Q: What does r2SCAN give for B2 TiRu (external pressure of 9 GPa)?
A: The average volume per atom is 14 Å³ per atom.
When TiRu (Pm-3m) at ambient pressure is measured, the volume is 14.47 Å³/atom (diffraction).

Q: What does PBE give for Mg1 S3 Zn2 in I-4m2, No. 119?
A: The average volume per atom is 21 Å³ per atom.

Q: What does PBE give for LiBC in P63/mmc (-0.5% uniaxial strain along [1-100])?
A: The average volume per atom is 8 Å³ per atom.

Task: estimate the PET-MAD-S 1.6 (machine-learned potential) result for Ge1 Mg1 N2 in P3m1, No. 156 (-0.8% equibiaxial strain in (0001)).
Answer: average volume per atom 12 Å³ per atom

Q: What does MACE-MPA-0 (machine-learned potential) give for Cs2AgSbCl6 double perovskite in Fm-3m (at 2 GPa)?
A: The average volume per atom is 30 Å³ per atom.
Experimentally, Cs2AgSbCl6 (Fm-3m) at ambient pressure has a volume of 30.32 Å³/atom (213 K, diffraction).

Task: estimate the revPBE+D3(BJ) result for hawleyite (CdS) (-1% equibiaxial strain in (111)).
Answer: average volume per atom 24 Å³ per atom
Measurements on unstrained CdS (F-43m) find a volume of 24.81 Å³/atom (diffraction).

Q: What does PW91 give for Ti2CS in P63/mmc (-2% biaxial strain in the (0001) plane)?
A: The average volume per atom is 12 Å³ per atom.
Experiment gives unstrained Ti2CS (P63/mmc) a volume of 12.49 Å³/atom (diffraction).

Task: estimate the LDA result for AlBN2 in Cm (-0.5% biaxial strain in the (001) plane).
Answer: average volume per atom 9 Å³ per atom

Task: estimate the PBEsol result for CrB-type YSi.
Answer: average volume per atom 21 Å³ per atom

Q: What does RPBE give for alpha-Mg (external pressure of 6 GPa)?
A: The average volume per atom is 21 Å³ per atom.
In the lab, Mg (P63/mmc) at ambient pressure shows a volume of 23.24 Å³/atom (diffraction).

Q: What does PBEsol+D3 give for NaCl-type CaSe (external pressure of 4 GPa)?
A: The average volume per atom is 23 Å³ per atom.

Task: estimate the PBEsol result for chalcopyrite CuGaSe2 in I-42d.
Answer: average volume per atom 22 Å³ per atom
Experimentally, it has a volume of 21.76 Å³/atom (293 K, diffraction).

Task: estimate the PBE result for B2 RuAl.
Answer: average volume per atom 14 Å³ per atom
Experiment gives RuAl (Pm-3m) a volume of 13.39 Å³/atom (diffraction).

Q: What does r2SCAN give for Mg2 O3 Zn1 in P-3m1, No. 164?
A: The average volume per atom is 9 Å³ per atom.

Q: What does LDA give for B1 N1 in P-6m2, No. 187?
A: The average volume per atom is 9 Å³ per atom.
Measurements on B1 N1 (F-43m) find a volume of 5.91 Å³/atom (diffraction).

Q: What does PBEsol give for Al1 Mo3 in Pm-3m, No. 221?
A: The average volume per atom is 15 Å³ per atom.